Q: What does MACE-MPA-0 (machine-learned potential) give for tetragonal Mg₄Sc₅Ni (space group No. 123)?
A: The B0 is 52 GPa.

Q: What does r2SCAN meta-GGA give for rhombohedral CaGeC₂O₆ (space group No. 148) (on the lattice of CaSnC2O6)?
A: The strong-absorption edge at α = 10 × 10⁴ cm⁻¹ is 4.131 eV, the optical reflectance for 589 nm light is 10.18 %, the optical constant n at 589 nm is 1.937, the imaginary refractive index (589 nm) is 0.000, the optical constant n at 193 nm is 1.883 and the imaginary refractive index (193 nm) is 0.862.

Task: estimate the MACE-MPA-0 (machine-learned potential) result for orthorhombic Nb₃WMo₃ (space group No. 42) (-1.5% uniaxial strain along [010]).
Answer: V/N 16.7 A^3/atom

Task: estimate the HSE06 hybrid DFT result for monoclinic PtAuO₂ (space group No. 10) (-3% uniaxial strain along [001], other dimensions held).
Answer: density of states within about 0.2 eV of the Fermi energy 0.076 states/eV per atom

Task: estimate the PET-MAD-S 1.6 (machine-learned potential) result for tetragonal YScAl₂N₄ (space group No. 119).
Answer: E_form -1.55 eV atom⁻¹

Q: What does HSE06 hybrid DFT give for monoclinic GaSbSe (space group No. 8) (at 1 GPa)?
A: The theoretical minimum direct energy gap is 2.122 eV.

Task: estimate the AM05 result for W8Pt (space group I4/mmm).
Answer: density of states within about 0.2 eV of the Fermi energy 0.819 states/eV per atom

Task: estimate the DFT (PBEsol) result for orthorhombic Ta₂Mo₅Co (space group No. 47) (on the lattice of W2Mo5Co).
Answer: net magnetic moment μ 0.18 μB/atom

Task: estimate the PET-OMat-S+D3(BJ) (machine-learned potential) result for triclinic C₅H₁₂Cl₂N₄OZn (space group No. 2).
Answer: V/N 10.4 A^3/atom
Experiment gives C5H12Cl2N4OZn (P-1) a volume of 11.14 Å³/atom (100 K, diffraction).

Q: What does TM give for TiSe2 (space group Pnma) (remark: doubtful: it includes the strain energy of another functional's geometry)?
A: The energy difference ΔE with respect to the R3̄m phase is 71.74 meV/atom.

Task: estimate the HSE06 hybrid DFT result for tetragonal BaSr₂Ti₃O₉ (space group No. 123) (+3% biaxial strain in the (100) plane).
Answer: theoretical band-gap energy 3.10 eV

Q: What does PET-OMat-S+D3(BJ) (machine-learned potential) give for C10F8 (space group P21/c) (at 1.5 GPa)?
A: The V/N is 11.6 A^3/atom.
Experiment gives C10F8 (P21/c) at ambient pressure a volume of 11.76 Å³/atom (100 K, diffraction).